[DD-r2SCANH] NbSeSH in R3m, no. 160, -4.5% uniaxial strain along [11-20], other dimensions held: computed energy gap = 2.1 eV
[HSE] Sc5AgSe8 in I-4: computed energy gap = 1.5 eV
[HSE] Pd4ZrHf3Ge4 in Pm, no. 6, +1% biaxial strain in the (001) plane, other dimensions held: computed energy gap = 0.0 eV
[HSE] SnAlCo4Mn2 in R-3m, no. 166: computed energy gap = 0.0 eV
[HSE12s] Cu2USi2 in P4/nmm, no. 129: computed energy gap = 0.0 eV [experiment: Cu2USi2 (I4/mmm): band gap 0 eV (a metal, no gap)]
[HSE] BaSrScSbO6 in R3, on the lattice of BaSrScBiO6: computed energy gap = 5.1 eV
[HISS] Ti2NiS4 in C2/m, no. 12: computed energy gap = 0.0 eV
[DFT-LDA] PbAlBa6Sb in P-6, no. 174: computed energy gap = 0.0 eV
[WC] Pd2AgAuZn in Cmcm: computed energy gap = 0.0 eV
[r2SCAN+D3(BJ)] silica in I41/amd, no. 141: computed energy gap = 6.5 eV [experiment: SiO2 (amorphous, fused silica): band gap 9.0 eV (298 K)]
[MN12-SX] AuLaO2 in Pnnm, no. 58, +1.5% biaxial strain in the (010) plane, other dimensions held: computed energy gap = 3.5 eV
[HSE] MgZn3Se3Te in R3m: computed energy gap = 1.7 eV
[HSE] Ta2VScO8 in P2, no. 3: computed energy gap = 2.9 eV
[B3PW91] Hg2Zn2SSe3 in P3m1, no. 156, +1.6% biaxial strain in the (0001) plane: computed energy gap = 1.1 eV
[PBEsol+DMFT] MnNiGa2 in P4/mmm: computed energy gap = 0.0 eV
[HSE] Sc3Al5 in Cmmm, no. 65, on the lattice of Mg5Sc3: computed energy gap = 0.0 eV